DFT results

* BiSbS3 (space group C2/m): r²SCAN+D3(BJ) D_calc 5.487 g cm⁻³, mean nearest-neighbour (NN) spacing 2.540 Å, unit-cell parameter a 14.40 Å, b 3.857 Å, c-axis lattice parameter 9.369 Å, β angle of the conventional unit cell 96.57 degrees
* tetragonal GaAl₂P₃ (space group I4̄m2): GGA-PBEsol D_calc 2.946 g cm⁻³, mean nearest-neighbour (NN) spacing 2.364 Å, unit-cell parameter a 3.864 Å, c-axis lattice parameter 16.36 Å, avg. NN distance at the P site (4 neighbors) 2.364 Å
* tetragonal dimanganese arsenide (space group P4/nmm), +1.2% axial strain in the [110] direction: GGA-PBEsol density of states within about 0.2 eV of the Fermi energy 0.588 states/eV per atom, spin polarisation of the electronic states near the Fermi level -31.62 %, largest single-site spin moment (m_max) 2.926 μB, elastic strain energy 1.119 meV/atom, σ_uniaxial (tensile > 0) 2.540 GPa [experiment: unstrained Mn2As (P4/nmm): ordered moment 3.5 μB (for Mn, neutron powder diffraction)]
* monoclinic Ti₂PtPdSi₄ (space group Pm), biaxially strained by -3.6% in the (100) plane: TPSS density of states within about 0.2 eV of the Fermi energy 0.394 states/eV per atom, elastic strain energy 22.75 meV/atom, average in-plane normal stress (+ tensile, − compressive) -5.814 GPa
* VMoN2 (space group P-6m2): GGA-PBE density of states within about 0.2 eV of the Fermi energy 0.623 states/eV per atom
* wurtzite beryllium telluride: GFN1-xTB (tight binding) bulk modulus B_0 88 GPa [experiment: BeTe (zinc blende (B3), F-43m): bulk modulus 66.8 GPa (powder, 300 K)]
* orthorhombic LiNi₄Au₂Cd (space group Pmmm), with the lattice vectors of LiPt₄Au₂Cd: GGA-PBE (remark: doubtful) density of states within about 0.2 eV of the Fermi energy 1.195 states/eV per atom
* cubic perovskite neodymium cobaltite (space group Pm3̄m): GGA-PBE (remark: not the ground state) density of states within about 0.2 eV of the Fermi energy 2.174 states/eV per atom, spin polarisation of the electronic states near the Fermi level 28.60 %, largest single-site spin moment (m_max) 2.917 μB